DFT results

HSE06 predicts that titanium tungsten oxide (Ti9W2O24) (C2) has a calculated band gap of 2.4 eV.

HSE06 predicts that yttrium copper oxide (Y2Cu2O5) (Pnma) has an energy of formation of -2.3 eV per atom. In the lab, Y2Cu2O5 (Pna21) shows a formation enthalpy of -2210 kJ/mol, or -2.545 eV/atom (powder, 298.15 K).

r²SCAN predicts that As3S4Cl (Pmn21) has an energy of formation of -0.3 eV per atom.

HSE06 predicts that CaBiO(PO4) (P21/c) has a calculated band gap of 5.4 eV.

r²SCAN predicts that the (0001) surface of Ca5Ta4O15 (P-3m1) (remark: perhaps lowered by a distortion) has a surface energy of 1.5 J/m².

r2SCAN+rVV10 gives scandium(III) telluride (Fddd) a density of 5.29 g/cm³, an energy above competing phases of -51 meV/atom and a cohesive energy of 4.63 eV/atom. When Sc2Te3 (Sc2Te3 type, rhombohedral, R-3m) is measured, the density is 5.26 g/cm³ (298 K). When Sc2Te3 (phase not stated) is measured, the cohesive energy is 4.38 eV per atom (heats of formation).

r²SCAN predicts that the Sr-Pd-Au compound Sr2Pd2Au15 (R-3m) has a calculated band gap of 0.0 eV.

r²SCAN gives titanium nitride (Ti33N40) (P-1) a volume of 10 Å³ per atom.